Computed values

crystal, symmetry, case, lab value, functional, remark, result
GaPOS₃, "P1, #1", -2.4% [001] uniaxial strain, -, SevenNet-0 (machine-learned potential), -, average volume per atom 21 Å3/atom
Pb₃SnSTe₃, "R3m, #160", -2% [0001] uniaxial strain, -, r2SCAN, without LO-TO splitting, top zone-centre optical mode 183 cm-1
MgY₂Ag, "P4mm, #99", -, -, PBEsol, -, directionally averaged resistivity–mean free path product 11.98 10⁻¹⁶ Ω m²; product of resistivity and electron mean free path in the ab plane 10.74 10⁻¹⁶ Ω m²; product of resistivity and electron mean free path along the c direction 15.56 10⁻¹⁶ Ω m²; Poisson's ratio (Hill) 0.332; polycrystalline longitudinal sound velocity 3.870 km/s; polycrystalline shear wave velocity 1.940 km/s
SnMoS₄, "Cm, #8", biaxially strained by +4.5% in the (100) plane, -, HSE06, -, DOS within ~0.2 eV of EF 0.257 states/eV per atom
Mn₂PtPd, "P4/mmm, #123", -, -, r2SCAN, not the ground state, minimum optical phonon frequency ω_min at the Γ point (imaginary modes negative) 121.0 cm-1
GeSe₂O₆, "P2₁/c, #14", "biaxially strained by +1% in the (100) plane, cell otherwise fixed", "unstrained GeSe2O6 (P21/c): band gap = 5.27 eV (powder, optical diffuse reflectance)", PBEsol, -, computed minimum vertical band gap 3.989 eV
Ta₃W₃N₄, "P4mm, #99", -, -, HSE06, doubtful: it includes the strain energy of another functional's geometry, ΔEf -0.7 eV per atom
FrKTiCl₆, "F-43m, #216", -, -, r2SCAN, -, average volume per atom 30 Å3/atom
KNaTeBrCl5, P1, -, -, HSE06, doubtful: it includes the strain energy of another functional's geometry, KNaTeBr₆–KNaTeCl₆ mixing energy (P312 endmembers as reference) 0.491 meV atom⁻¹
ZrPtPdMg, "F-43m, #216", -, -, HSE06, -, bulk modulus B 145 GPa
Sr₂CdBiSb, "Cmc2₁, #36", -, -, LDA, -, average volume per atom 32 Å3/atom
YZn₅, "F-43m, #216", -, -, HSE06, -, ΔEf -0.1 eV per atom